Calculated properties

[DFT (PBE)] Cu2O (Pn-3m), (111) surface, 7.5 Å film: mean distance to the nearest neighbour = 1.858 Å, distance between the film's outermost nuclei = 6.275 Å, shortest distance between two atoms = 1.838 Å
[DFT (PBEsol)] In2GaAlN4 (Pm) (remark: doubtful: it includes the strain energy of another functional's geometry): formation energy = -0.4 eV/atom
[DFT (PBE)] SiSn (R3m), P-on-Si substitution (P_{Si}) (next to 4 Sn), P doping level: 25%: density of states within about 0.4 eV of the Fermi level = 0.198 states/eV per atom
[HSE06@PBE] monoclinic Ga2O3, (100) surface, thickness t = 17.9 Å: electron affinity = 4.4 eV [measured: electron affinity 4 eV (single crystal, (100) face, photoemission spectroscopy)]
[PBE+D3(BJ)] Ga2TeSe (P63mc): electron effective mass = 0.09 m_e
[DFT (PBE)] FePtNi (Imm2), (100) surface, thickness t = 5.4 Å: mean distance to the nearest neighbour = 2.497 Å, distance between the film's outermost nuclei = 3.847 Å, shortest distance between two atoms = 2.461 Å
[vdW-DF2] Al5GaSb6 (Cm), (010) surface, thickness t = 13.2 Å (remark: doubtful: it includes the strain energy of another functional's geometry): surface energy = 0.6 J/m2
[SevenNet-l3i5 (machine-learned potential)] BeTe (F-43m), (110) surface, thickness t = 6.0 Å: surface energy = 0.3 J/m2
[PET-OMat-S (machine-learned potential)] InAlN2 (P3m1), neutral N vacancy (next to 4 In), 32-atom cell, from the pure elements: formation energy = 0.6 eV
[BLYP] LiFeN (P63mc), (11-20) surface, thickness t = 8.8 Å (remark: doubtful: it includes the strain energy of another functional's geometry): surface energy = 1.5 J/m2
[HSE06@PBE] Al2PSb (P3m1), (11-20) surface, 6.1 Å film: computed band gap = 1.1 eV
[DFT-LDA] B4P3N, nanosheet: mean in-plane Young's modulus of the sheet = 158.4 N/m
[r2SCAN meta-GGA] Ga2Al3As5 (Cm), neutral Al monovacancy (V_{Al}) (site 2 of 3), supercell size: 30 atoms: mean outward shift of the defect site's first shell of neighbours = -0.181 Å, largest shift of a host atom = 0.183 Å
[PBE+D4] beta-SrSi2, (110) surface, thickness t = 6.3 Å: density of states within about 0.2 eV of the Fermi level = 0.356 states/eV per atom
[DFT (PBEsol)] Al2Ni (P-3m1), (11-20) surface, thickness t = 5.6 Å (remark: doubtful: the k-mesh, or the interpolation on it, may be too coarse): density of states within about 0.2 eV of the Fermi level = 0.650 states/eV per atom
[DFT (PBE)] InGaNAs (P3m1), neutral O interstitial defect (O_{i}), supercell size: 36 atoms: density of states within about 0.4 eV of the Fermi level = 0.106 states/eV per atom
[DFT (PBEsol)] Ge5HfN8 (I-4): lattice constant a = 6.956 Å, lattice constant c = 6.907 Å
[DFT (PBE)] MoP2 (C2/m), (100) surface, 3.7 Å film (remark: doubtful: it includes the strain energy of another functional's geometry): surface energy = 1.5 J/m2
[DFT (PBEsol)] CaMnCoP2 (I-4m2): lattice constant a = 3.806 Å, lattice constant c = 9.749 Å
[r²SCAN+rVV10] Ti2AlN (Cmcm), neutral Ti monovacancy (V_{Ti}), biaxially strained by -0.5% in the (10-10) plane (ordered-cell indices), supercell of 32 atoms, chemical potentials of the pure elements (remark: doubtful: it includes the strain energy of another functional's geometry): formation energy = 3.8 eV
[DFT (PBEsol)] Cu2Al3 (P-3m1), (0001) surface, 5.0 Å film: mean distance to the nearest neighbour = 2.495 Å, distance between the film's outermost nuclei = 3.361 Å, shortest distance between two atoms = 2.482 Å
[PBE+D3(BJ)] Bi3SbSe2Te4, neutral Te monovacancy (V_{Te}) (next to 1 Bi and 2 Sb) in a sheet, pure-element reservoirs, 20-atom supercell (remark: doubtful: it includes the strain energy of another functional's geometry): formation energy = 1.4 eV
[r2SCAN meta-GGA] InScZnO4 (R3m), neutral Zn vacancy, 28-atom cell: mean outward shift of the defect site's first shell of neighbours = 0.265 Å, largest shift of a host atom = 0.334 Å
[r2SCAN meta-GGA] Ni2AsSb (P-6m2), neutral interstitial As (As_{i}), pure-element reservoirs, 32-atom supercell (remark: doubtful: it includes the strain energy of another functional's geometry): formation energy = 3.7 eV
[DFT (PBEsol)] Pb2MgMoO6 (I4/m): highest zone-centre vibration of the computed cell = 779.5 cm⁻¹
[r2SCAN meta-GGA] SnSi9 (Cm), neutral Si vacancy (site 8 of 9), 30-atom cell, Sn-rich: formation energy = 4.0 eV
[PET-OMAD-S+D3(BJ) (machine-learned potential)] Ga2SeS (R3m): volume = 22 Å³/atom
[MACE-MPA-0 (machine-learned potential)] Ni2GaAs (Pmn21): volume = 14 Å³/atom
[DFT (PBEsol)] K2GeAs2 (Ibam), neutral Li interstitial defect (Li_{i}), pure-element reservoirs, 30-atom supercell: formation energy = 0.0 eV
[vdW-DF-C09] GaAl5PSb5 (Pm): electron effective mass = 0.11 m_e
[DFT (PBEsol)] K2NaNb3O9 (P3m1), neutral Cu interstitial defect (Cu_{i}), pure-element reservoirs, 30-atom supercell (remark: doubtful: it includes the strain energy of another functional's geometry): formation energy = 2.6 eV
[revTPSS] Nb2VCN2 (Amm2): density of states within about 0.4 eV of the Fermi level = 0.501 states/eV per atom